At the PET-OMat-S (machine-learned potential) level, orthorhombic CsSnIClBr (space group Pmmm) (1/1 SL) shows a G_H of 8.74 GPa, a Young's modulus (Voigt–Reuss–Hill average) of 22.72 GPa, a highest Γ-point phonon frequency of the simulation cell of 63.48 cm⁻¹, a ν_VRH of 0.300, an aggregate compressional wave velocity V_P of 2.804 km s⁻¹ and a polycrystalline shear wave velocity of 1.498 km s⁻¹. At the MACE-MPA-0 (machine-learned potential) level, tetragonal Sr2CuO2Te (space group P4/mmm) shows an atomic volume of 19.9 Å³/atom. At the PBE0@PBE level, K2ClBr (space group R-3m) shows a calculated band gap of 6.85 eV. According to HSE06@PBE, a sheet of Ga2SeS (bilayer, parallel stacking, S over Ga) has a calculated band gap of 2.47 eV. At the r2SCAN level, a sheet of PtS2 (two monolayers stacked with a 180° twist, sulfur above deeper-lying sulfur) (remark: doubtful) shows an electron affinity (EA) of 4.74 eV. According to PBEsol, trigonal PbHgSe2 (space group P3m1) has a D_calc of 7.036 g/cm^3, an average distance from each atom to its closest neighbor of 2.723 angstrom, a unit cell dimension a of 4.348 angstrom, a c-axis lattice parameter of 8.154 angstrom and a mean bond length at the Pb site for 4-fold coordination of 2.953 angstrom. According to r2SCAN, orthorhombic Ta4GeSi7 (space group Imm2) has a formation energy from the elements of -0.33 eV atom⁻¹. At the HSE06 level, a sheet of CrPCl (two layers, turned 180°, P over Cl) shows a total magnetic moment per atom of 0.67 μB per atom. According to PBEsol, B2TaNbO8 (space group Pmma) (2 + 2 superlattice) (remark: doubtful) has a hole effective mass m_h* harmonically averaged over directions of 1.904 m_e. According to rev-vdW-DF2, monoclinic SnGe3Te2Se2 (space group Pm) has a CBM effective mass of 0.19 m_e. According to WC, hexagonal NbAl5 (space group P6_322) (remark: doubtful) has an electronic density of states near the Fermi level (within about 0.4 eV) of 0.497 states/eV per atom. At the PBEsol level, vacancy-ordered double perovskite Cs2SnCl6 (space group Fm-3m) shows an atomic volume of 30.8 Å³/atom. Experiment gives Cs2SnCl6 (Fm-3m) a volume of 30.77 Å³/atom (diffraction). According to r2SCAN+D3(BJ), a sheet of Sb2SeTe2 (bilayer, parallel stacking, Te over Sb) (remark: doubtful) has an electron affinity (EA) of 4.87 eV. At the PET-OMat-S (machine-learned potential) level, monoclinic CoIrNi2Cu4 (space group Pc) (2/2 SL) shows a G_H of 69.15 GPa, a Young's modulus (Voigt–Reuss–Hill average) of 183.0 GPa, a ν_VRH of 0.323, an aggregate compressional wave velocity V_P of 4.930 km s⁻¹, a polycrystalline shear wave velocity of 2.519 km s⁻¹ and an elastic Debye temperature θ_D of 368.4 K. At the MACE-MPA-0 (machine-learned potential) level, orthorhombic InGa2N2Sb (space group Imm2) shows a formation energy from the elements of -0.08 eV atom⁻¹. According to PET-OMat-S (machine-learned potential), monoclinic Co4AgAuZn2 (space group P2_1/m) (2/2 SL) has an atomic volume of 13.5 Å³/atom. At the HSE03 level, a sheet of BiSbSeTe2 (bilayer, 180° twist, Te on top of Sb) (remark: doubtful) shows an electron affinity (EA) of 4.41 eV. At the AM05 level, orthorhombic HfSiO4 (space group Cmmm) shows an atomic volume of 10.1 Å³/atom. Experimentally, HfSiO4 (I41/amd) has a volume of 10.73 Å³/atom (diffraction). At the optB86b-vdW level, zinc-blende GaSb (space group F-43m) shows an atomic volume of 29.3 Å³/atom. According to r2SCAN+rVV10, Pd has a calculated band gap of 0.00 eV. In experiments on it, the band gap is 0 eV (a metal, no gap). At the r2SCAN level, a sheet of InSe (two layers, parallel, Se over a hollow) shows an electron affinity (EA) of 4.49 eV. According to PBE, a sheet of TaS2 (2L, θ = 180°, S atop S) has an E_vac − E_F of 5.09 eV. According to PBEsol, orthorhombic Ta2NbCrP4 (space group Pmn2_1) (2/2 SL) has a calculated band gap of 0.00 eV. At the r2SCAN level, hexagonal Zr4C2SeS (space group P-6m2) (1/1 SL) shows a calculated band gap of 0.00 eV. At the PBE+D3(BJ) level, a sheet of GeSSe (remark: doubtful) shows an electron affinity (EA) of 5.86 eV. At the r2SCAN level, cubic HfZrCo4 (space group F-43m) (1/1 SL) shows an electronic density of states near the Fermi level (within about 0.4 eV) of 1.218 states/eV per atom. At the rSCAN level, monoclinic PtPdTe2Se2 (space group P2) (2/2 SL) (remark: doubtful: it includes the strain energy of another functional's geometry) shows a formation energy from the elements of -0.34 eV atom⁻¹. According to PBE+D3(BJ), a sheet of InS has a formation energy from the elements of -0.54 eV atom⁻¹. At the PBEsol level, SiGe (space group P-6m2) (remark: doubtful: the gap is so narrow that the bands may be inverted) shows a CBM effective mass of 0.39 m_e. At the vdW-DF2 level, orthorhombic LaYRh2As2 (space group Imm2) (1/1 SL) shows a calculated band gap of 0.00 eV. According to SevenNet-0 (machine-learned potential), ZnCdO2 (space group P-4m2) has an atomic volume of 14.6 Å³/atom. At the PBE level, orthorhombic Al2GaP2As (space group Imm2) shows an atomic volume of 21.7 Å³/atom.